{"formula": "Y5In", "sg": "Cm", "xc": "r²SCAN", "volume [Å3/atom]": 31.1}
{"formula": "Ag2 Al1 Bi1 S4", "sg": "Pmn21", "xc": "r²SCAN", "electron occupation of the 3p subshell per sulfur atom": 4.8, "VBM-referenced center of mass of the occupied S 3p partial DOS [eV]": -2.82}
{"formula": "Hg1 Pu1 S4 Tl2", "sg": "P2/m", "xc": "r2SCAN+rVV10", "magnitude of the spin contribution to the plutonium magnetic moment in the presence of SOC [μ_B]": 3.83}
{"formula": "CaGa8", "sg": "I4/mmm", "xc": "r²SCAN", "plasma frequency [eV]": 6.44, "r.m.s. Fermi speed [×10⁵ m/s]": 9.70, "product of electrical resistivity ρ and carrier mean free path λ [×10⁻¹⁶ Ω m²]": 12.3, "lowest plasma frequency ωp [eV]": 5.88, "plasma frequency along the direction where it is highest [eV]": 7.44, "figure of merit ρλ along the optimal transport axis [×10⁻¹⁶ Ω m²]": 9.85}
{"formula": "Co1 Mg1 Ru1 V1", "sg": "F-43m", "xc": "r²SCAN", "real permittivity ε′ at 633 nm": 5.2, "optical dielectric constant (imaginary part, 633 nm)": 48}
{"formula": "La2RhAg", "sg": "P21/m", "xc": "r²SCAN", "elastic constant C44 [GPa]": 15.9, "elastic constant C55 [GPa]": 13.1, "elastic constant C66 [GPa]": 21.8, "elastic constant C15 [GPa]": 4.2, "elastic constant C25 [GPa]": 4.8, "elastic constant C35 [GPa]": -1.5}
{"formula": "Co1 O24 P6 Ti3 V2", "sg": "P1", "xc": "r2SCAN+U", "elastic constant C11 [GPa]": 211, "elastic constant C12 [GPa]": 87.0, "elastic constant C13 [GPa]": 92.2, "elastic constant C22 [GPa]": 230, "elastic constant C23 [GPa]": 99.8, "elastic constant C33 [GPa]": 230}
{"formula": "Mo1 Zr2", "sg": "Cmcm", "xc": "r²SCAN", "wavelength at the reflectance minimum [nm]": 410, "reflectivity at the dip [%]": 51}
{"formula": "Bi1 Te1 Zr2", "sg": "P21/c", "xc": "r2SCAN+rVV10", "average atomic basin volume of zirconium from Bader analysis [Å^3]": 17.4, "average atomic basin volume of bismuth from Bader analysis [Å^3]": 34.1, "average atomic basin volume of tellurium from Bader analysis [Å^3]": 32.4}
{"formula": "HfMoAl", "sg": "Imma", "xc": "r²SCAN", "width of the hyperbolic region [eV]": 0.00, "mean ε2 over 800–2500 nm (interband only, no Drude term)": 42}
{"formula": "Cu1 Pd5 Zn6", "sg": "Cmmm", "xc": "r²SCAN", "shear modulus G [GPa]": 53.9, "E [GPa]": 145, "ν": 0.34, "density [g/cc]": 9.95, "bulk modulus B [GPa]": 154, "AU": 1.4}
{"formula": "Ac1 Np1 Rb2 Te4", "sg": "P2/m", "xc": "r2SCAN+rVV10", "density-of-states mass of conduction electrons [mₑ]": 1.2, "effective density of states at the conduction band edge at 300 K [cm⁻³]": 3.3e+19, "CB1–CB2 separation within the CBM spin channel [eV]": 0.04, "hole effective mass mh* [mₑ]": 2.0, "hole DOS mass mdh [mₑ]": 1.9, "valence band effective density of states Nv at 300 K [cm⁻³]": 6.4e+19}
{"formula": "KNa2VF6", "sg": "P21/c", "xc": "r2SCAN+U", "volume [Å3/atom]": 14.2}
{"formula": "wurtzite CuI", "sg": "P63mc", "xc": "r2SCAN+rVV10 shifted to the HSE06 gap", "zero-frequency electronic refractive index": 2.30, "ε∞": 5.28, "optical constant n at 589 nm": 2.41, "birefringence Δn at long wavelengths": 0.022, "double refraction for 589 nm light": 0.027, "Abbe no.": 14, "lab value": "CuI (marshite, F-43m): refractive index = 2.346 (at 589 nm, natural crystal); CuI (zincblende, F-43m): electronic permittivity = 5.5"}
{"formula": "CsTlCrCl6", "sg": "P312", "xc": "r2SCAN+U+rVV10 shifted to the HSE06 gap", "zero-frequency electronic refractive index": 1.86, "ε∞": 3.45, "optical constant n at 589 nm": 1.97, "birefringence Δn at long wavelengths": 0.113, "double refraction for 589 nm light": 0.171, "direct absorption edge (α = 1 μm⁻¹) [eV]": 2.81}
{"formula": "Al1 F5 Mg1", "sg": "C2/c", "xc": "r²SCAN", "elastic constant C46 [GPa]": 9.3}
{"formula": "Bi1 P1 Se2 Y4", "sg": "P2/m", "xc": "r2SCAN+rVV10", "reflectance at a wavelength of 450 nm [%]": 30, "reflectance at a wavelength of 550 nm [%]": 26, "reflectance at a wavelength of 633 nm [%]": 25, "reflectance at a wavelength of 650 nm [%]": 25}
{"formula": "N2 O1 Zr2", "sg": "P1", "xc": "r²SCAN", "minimum zirconium–nitrogen bond distance d_min [Å]": 2.09, "minimum zirconium–oxygen bond distance d_min [Å]": 2.14}
{"formula": "Sr3YCr2O8", "sg": "P1", "xc": "r2SCAN+U", "effective electron mass m*e (∥ [1−10]) [mₑ]": 0.92}
{"formula": "Ba2 Mg1 Sr8", "sg": "C2/m", "xc": "r²SCAN", "calculated band gap Eg [eV]": 0.00}
{"formula": "Ru1 Sc5", "sg": "C2/m", "xc": "r²SCAN", "(ρλ)_max (worst transport axis) [×10⁻¹⁶ Ω m²]": 36.1}
{"formula": "Ni3 O12 Rh4 Sr1", "sg": "Im-3", "xc": "r2SCAN+U", "reflectance at a wavelength of 450 nm [%]": 30, "reflectance at a wavelength of 550 nm [%]": 31, "reflectance at a wavelength of 633 nm [%]": 30, "reflectance at a wavelength of 650 nm [%]": 30}
{"formula": "Ni1 O7 P2 Zn1", "sg": "P21/c", "xc": "HSE06", "calculated band gap Eg [eV]": 5.67}
{"formula": "Ba6RhPdAu2", "sg": "R3", "xc": "r²SCAN", "minimum barium–rhodium bond distance d_min [Å]": 3.06, "minimum barium–palladium bond distance d_min [Å]": 3.23, "minimum barium–gold bond distance d_min [Å]": 3.29}
{"formula": "ordered SrTe0.5Se0.5", "sg": "R3m", "xc": "r2SCAN+rVV10", "shear modulus G [GPa]": 23.6, "E [GPa]": 59.2, "ν": 0.25, "density [g/cc]": 4.68, "bulk modulus B [GPa]": 40.1, "AU": 0.18}
{"formula": "ordered Sn0.5Ge0.5Te", "sg": "Pnma", "xc": "r2SCAN+rVV10", "electron occupation of the 5s subshell per tellurium atom": 1.8, "VBM-referenced center of mass of the occupied Te 5s partial DOS [eV]": -11.40, "electron occupation of the 5p subshell per tellurium atom": 4.2, "VBM-referenced center of mass of the occupied Te 5p partial DOS [eV]": -2.91}
{"formula": "Al3 F12 K2 Li1", "sg": "R-3m", "xc": "r²SCAN", "Li quadrupolar coupling magnitude [MHz]": 0.054, "highest nuclear quadrupole resonance frequency of lithium [MHz]": 0.027, "zz component of the Al electric-field-gradient tensor in its principal axis system [×10²¹ V/m²]": -2.74, "quadrupole asymmetry parameter for aluminum": 0.02, "Al quadrupolar coupling magnitude [MHz]": 9.71, "highest nuclear quadrupole resonance frequency of aluminum [MHz]": 2.91}
{"formula": "Al1 Mo1 Ru2", "sg": "P4/mmm", "xc": "r²SCAN", "bare intraband plasma frequency ħω_p [eV]": 5.73, "lowest bare plasma energy over all polarisations [eV]": 3.11, "αs (opaque sample) [%]": 41, "visible transmittance T_vis at a film thickness of 10 nm [%]": 15, "width of the hyperbolic region [eV]": 0.26, "mean ε2 over 800–2500 nm (interband only, no Drude term)": 16}
{"formula": "Ge1 Mo1 O6 Sc1", "sg": "P42nm", "xc": "r2SCAN+U shifted to the HSE06 gap", "zero-frequency electronic refractive index": 2.34, "ε∞": 5.46, "optical constant n at 589 nm": 2.49, "birefringence Δn at long wavelengths": 0.083, "double refraction for 589 nm light": 0.075, "direct absorption edge (α = 1 μm⁻¹) [eV]": 2.49}
{"formula": "Nb1 P1 S1", "sg": "Immm", "xc": "r²SCAN", "remark": "metallic, and in good metals electrons carry most of the heat", "electronic thermal conductivity κe at 300 K estimated using the Wiedemann-Franz law [W/(m K)]": 7.8, "K/μ": 1.78, "longitudinal elastic wave velocity (vl) [km/s]": 7.05, "transverse wave speed cT [km/s]": 3.99, "mean sound velocity vm [km/s]": 4.44, "Debye temperature (ΘD) [K]": 521, "minimum phonon thermal conductivity [W/(m K)]": 1.3}
{"formula": "N4 Th3", "sg": "R-3m", "xc": "r2SCAN + SOC", "r2SCAN+SOC band gap [eV]": 1.69, "lab value": "band gap = 1.7 eV"}
{"formula": "Nb3 S1 Se3", "sg": "P63/m", "xc": "r²SCAN", "(ρλ)_max (worst transport axis) [×10⁻¹⁶ Ω m²]": 129}